Calculated properties

Al1 Fe1 Ga1 (space group I4mm); r2SCAN meta-GGA; largest atomic magnetic moment: 1.36 Bohr magnetons; magnetisation μ$_{0M}$: 0.00 T; abs(P(E$_F$)): 0.00 %; E(lowest non-FM order) − E(FM): -140 meV per magnetic atom
K2NiF4-type Sr$_2$FeO$_4$; r2SCAN meta-GGA (remark: the magnetic order is undecided); largest atomic magnetic moment: 3.14 Bohr magnetons; magnetisation μ$_{0M}$: 0.49 T; abs(P(E$_F$)): 35 %; E(lowest non-FM order) − E(FM): 1 meV per magnetic atom; vs expt.: ordered moment 3.5 μB (for Fe, the largest in a cycloid that falls to 1.9 μB, at 1.8 K, by neutron diffraction, on a powder)
Cu1 O6 Rh1 Sr3 (space group C2/c); r2SCAN meta-GGA; largest atomic magnetic moment: 0.59 Bohr magnetons; magnetisation μ$_{0M}$: 0.00 T; E(lowest non-FM order) − E(FM): -12 meV per magnetic atom
Te3 V2 (space group R-3c); r2SCAN+rVV10; largest atomic magnetic moment: 2.14 Bohr magnetons; magnetisation μ$_{0M}$: 0.38 T; abs(P(E$_F$)): 94 %; E(lowest non-FM order) − E(FM): 36 meV per magnetic atom
Na4 O4 Ru1 (space group P-1); r2SCAN meta-GGA; largest atomic magnetic moment: 0.98 Bohr magnetons; magnetisation μ$_{0M}$: 0.00 T; E(lowest non-FM order) − E(FM): -3 meV per magnetic atom
Bi1 Fe1 O1 (space group C2/m); r2SCAN meta-GGA; largest atomic magnetic moment: 3.27 Bohr magnetons; magnetisation μ$_{0M}$: 0.00 T; abs(P(E$_F$)): 0.00 %; E(lowest non-FM order) − E(FM): -93 meV per magnetic atom
F2 Fe1 Li1 O1 (space group C2/c); r2SCAN+U; largest atomic magnetic moment: 4.03 Bohr magnetons; magnetisation μ$_{0M}$: 0.00 T; E(lowest non-FM order) − E(FM): -22 meV per magnetic atom
B3 Co10 Fe1 (space group Cmc2$_1$); r2SCAN meta-GGA; largest atomic magnetic moment: 3.00 Bohr magnetons; magnetisation μ$_{0M}$: 1.53 T; abs(P(E$_F$)): 60 %; E(lowest non-FM order) − E(FM): 30 meV per magnetic atom
CrWO4 (space group Cmmm); r2SCAN meta-GGA; largest atomic magnetic moment: 2.36 Bohr magnetons; magnetisation μ$_{0M}$: 0.00 T; E(lowest non-FM order) − E(FM): -40 meV per magnetic atom
Fe₄CeSb₁₂ skutterudite; r2SCAN meta-GGA; largest atomic magnetic moment: 1.18 Bohr magnetons; magnetisation μ$_{0M}$: 0.00 T; abs(P(E$_F$)): 100 %
Co1 V1 (space group Pm-3m); r2SCAN meta-GGA; largest atomic magnetic moment: 1.56 Bohr magnetons; magnetisation μ$_{0M}$: 0.95 T; abs(P(E$_F$)): 63 %; E(lowest non-FM order) − E(FM): 77 meV per magnetic atom
Mn1 Pd1 Sb6 (space group C2/m); r2SCAN meta-GGA; largest atomic magnetic moment: 3.55 Bohr magnetons; magnetisation μ$_{0M}$: 0.00 T; abs(P(E$_F$)): 0.00 %; E(lowest non-FM order) − E(FM): -101 meV per magnetic atom